DFT results

According to PBE, substitutional Hg on the Al site in In2AlAs3 (I-4m2) (1 in every 5 substituted) has a unit cell dimension a of 4.292 Å, a unit cell dimension c of 18.02 Å, an average distance from the dopant site to its 4 nearest neighbors of 2.686 Å and a relative change in mean atomic volume of 1.460 %.
In experiments on undoped Hf3S5Se (alloy, P-3m1), the band gap is 1.73 eV (300 K, optical absorption edge). At the HSE06@PBE level, the neutral Se self-interstitial in Hf3S5Se (P3m1) (supercell of 36 atoms) (remark: doubtful: the cell, or its vacuum, may be too small for this result) shows a computed largest energy gap near the Fermi level of 1.439 eV and a computed energy gap between occupied and unoccupied states of 1.439 eV.
At the GFN1-xTB (tight binding) level, AlIn3Ga2N6 (P1) shows a v_L (polycrystal) of 4.960 km/s, a transverse elastic wave velocity in the polycrystal of 2.591 km/s and a Debye temperature derived from elastic moduli of 351.6 K.
According to PBEsol, Ti2NbTaAl8 (Cm) has a mass per unit volume of 5.158 g cm⁻³, a mean nearest-neighbor separation of 2.708 Å, a unit cell dimension a of 7.814 Å, a unit-cell edge length b of 7.931 Å, a unit cell dimension c of 6.385 Å and a β (conventional cell) of 107.7 °.
At the LDA level, the (001) surface of NiCoB2 (P21/m) (16.0 Å film) shows a work function φ of 4.96 eV.
According to PBEsol, a neutral missing Ca atom in CaMg4O5 (R-3m) (40-atom supercell, referenced to the pure elements) has a defect formation enthalpy ΔH_f of 7.68 eV.
According to PBEsol, a neutral missing O atom (4-fold site) in lithium metaborate (LiBO2) (P21/c) (supercell of 32 atoms) has an average nearest-neighbor outward relaxation at the defect site of -0.121 Å and a maximum host-atom displacement of 0.125 Å.
At the r2SCAN+rVV10 level, substitutional O on the N site (site 1 of 3) in Lu3Sc2N5 (R-3m) (dopant: O, 6.67%) shows a computed largest energy gap near the Fermi level of 0.677 eV and a computed energy gap between occupied and unoccupied states of 0.000 eV.
According to LDA, the (100) Pd2Ni5 surface (C2/m) (12.5-Å-thick slab) has a γ_surf of 2.44 J/m2.
According to MS2, a (010) film of GaAl2As3 (about 12 Å thick ({110} on the underlying cubic axes)) has an IP of 5.40 eV.
According to HSE06, the (11-20) ordered Si0.5Ge0.25Sn0.25 surface (R3m) (slab thickness 6.1 Å, H-passivated) has an electron affinity (EA) of 2.99 eV.
At the PBE level, the (100) surface of ScNbO4 (Pmn21) (6.8 Å film) (remark: doubtful: it includes the strain energy of another functional's geometry) shows a γ_surf of 0.86 J/m2.